tetragonal Ba<sub>2</sub>SrLa<sub>3</sub>Ca<sub>6</sub> intermetallic (No. 107)
functional: DFT (PBEsol)
formation energy: 0.09 eV per atom

triclinic ZnIn<sub>3</sub>PTe<sub>4</sub> (No. 1)
functional: DFT-LDA
formation energy: -0.32 eV per atom

NiAs-type chromium monoselenide (No. 194)
functional: DFT-LDA
remark: not the ground state
formation energy: -0.15 eV per atom

HfPd (Pmma)
functional: DFT (r2SCAN)
formation energy: -0.62 eV per atom
experiment: HfPd (Cmcm): formation enthalpy -134.8 kJ/mol (high-temperature mixing calorimetry at 1400 K)